First-principles data

Calculations on BaTe (space group #221) with GGA-PBE yield a computed band-gap energy of 0.86 eV.
With HSE, we obtain for BaMgAsH (space group P4/nmm) a computed band-gap energy of 1.99 eV.
Experiment gives BaSbO3 (breathing-distorted cubic perovskite, Fm-3m) a smallest direct gap of 2.54 eV (powder, 300 K, diffuse reflectance spectroscopy). Calculations on BaSbO3 (space group C2/m) with r²SCAN yield a computed band-gap energy of 1.72 eV.
Calculations on TcK6As4 (space group #186) with r²SCAN yield a computed band-gap energy of 0.00 eV.
With r²SCAN, we obtain for Li2NaP (space group #225) a computed band-gap energy of 1.94 eV.
Calculations on NiCo2Sc3C3 (space group #66) with r²SCAN yield a computed band-gap energy of 0.00 eV.
Calculations on ZnNa2S2 (space group #72) with HSE yield a computed band-gap energy of 3.57 eV.
With HSE, we obtain for RbCuMnSe2 (space group I-4m2) a computed band-gap energy of 2.55 eV.
With r2SCAN+rVV10, we obtain for BaZn2Al2 (space group I4/mmm) a computed band-gap energy of 0.00 eV.
Calculations on HfHgCu2Te4 (space group #28) with HSEsol yield a computed band-gap energy of 1.86 eV.
With GGA-PBEsol, we obtain for CdAgKTe2 (space group #119) a computed band-gap energy of 0.77 eV.
In experiments on FeSi2 (beta (orthorhombic), Cmce), the band gap is 0.81 eV (single crystal, 70 K, optical transmission). Calculations on FeSi2 (space group P4/mmm) with r2SCAN+rVV10 yield a computed band-gap energy of 0.00 eV.
Experimentally, Al2MgS4 (Pnma) has a band gap of 4.14 eV (single crystal, 300 K, optical energy gap). With GGA-PBE, we obtain for Al2MgS4 (space group #82) a computed band-gap energy of 3.47 eV.
Calculations on RbSbO2 (space group #15) with HSE yield a computed band-gap energy of 3.14 eV.
Calculations on TiMgLu2O6 (space group #14) with r2SCANh yield a computed band-gap energy of 4.73 eV.
With r²SCAN, we obtain for Mg2Mn3ReO8 (space group C2/m) a computed band-gap energy of 0.28 eV.